Calculations on tetragonal Ge2Ni5S8Sb (space group I-4m2) (large pair separation) with r2SCAN meta-GGA yield an a of 7.420 Å, a unit-cell parameter c of 20.93 Å and a shortest Sb–Sb distance of 6.414 Å.

Calculations on Ge incorporated on the Sb sublattice (GeSb) in rhombohedral La3Mn2O14Sb3 (space group R-3m) (1 out of 6) with r2SCAN meta-GGA yield an a of 7.502 Å, a unit-cell parameter c of 17.69 Å, an average bond length at the dopant site (6 nearest neighbors) of 1.932 Å and a volume change per atom of -2.463 %.

Calculations on orthorhombic AuLaS2 (space group Pmma) with HSE06 hybrid DFT yield an a of 5.961 Å, a cell parameter along the b axis of 5.855 Å, a unit-cell parameter c of 5.834 Å, a crystallographic density Dx of 6.524 g/cm3, a mean NN distance of 2.624 Å and a minimum distance between any two atoms of 2.331 Å.

Calculations on tetragonal Hf2InMo (space group P4/mmm) with r2SCAN meta-GGA yield an a of 3.447 Å, a unit-cell parameter c of 6.699 Å, a crystallographic density Dx of 11.85 g/cm3, a mean NN distance of 2.911 Å and a minimum distance between any two atoms of 2.862 Å.

With r2SCAN meta-GGA, we obtain for orthorhombic Cd2OSe (space group Pnma) an a of 6.099 Å, a cell parameter along the b axis of 3.807 Å and a unit-cell parameter c of 14.00 Å.

Calculations on Sn substituting for Zn (site 2 of 2) in MgZn3O4 (space group Cmmm) (1 in 12) with r2SCAN meta-GGA yield an a of 6.114 Å, a cell parameter along the b axis of 8.632 Å, a unit-cell parameter c of 3.065 Å, an average bond length at the dopant site (6 nearest neighbors) of 2.312 Å and a volume change per atom of 4.716 %.

Calculations on RhPd3Te6 (space group R3) with DFT (PBEsol) yield an a of 7.071 Å and a unit-cell parameter c of 16.15 Å.

Calculations on orthorhombic ordered Ga0.5Al0.5Sb (space group C222) with r2SCAN meta-GGA yield an a of 3.139 Å, a cell parameter along the b axis of 7.727 Å and a unit-cell parameter c of 7.741 Å.

Calculations on orthorhombic MoO3 (space group Pnna) with r2SCAN meta-GGA yield an a of 5.623 Å, a cell parameter along the b axis of 7.154 Å and a unit-cell parameter c of 5.454 Å.

Calculations on orthorhombic Ca2CuO3 (space group Immm) with r2SCAN meta-GGA yield an a of 3.248 Å, a cell parameter along the b axis of 3.786 Å and a unit-cell parameter c of 12.09 Å. When Ca2CuO3 (Immm) is measured, a = 3.259, b = 3.779, c = 12.239 Å (diffraction, on the paper's own axes).

With r2SCAN meta-GGA, we obtain for tetragonal AuCuIn (space group I4mm) an a of 3.464 Å and a unit-cell parameter c of 8.538 Å.

With r2SCAN+D3(BJ), we obtain for tetragonal SnTe2 (space group P42/nmc) an a of 4.263 Å, a unit-cell parameter c of 12.09 Å, a crystallographic density Dx of 5.651 g/cm3, a mean NN distance of 2.781 Å and a mean bond length at the Te site for 2-fold coordination of 2.781 Å.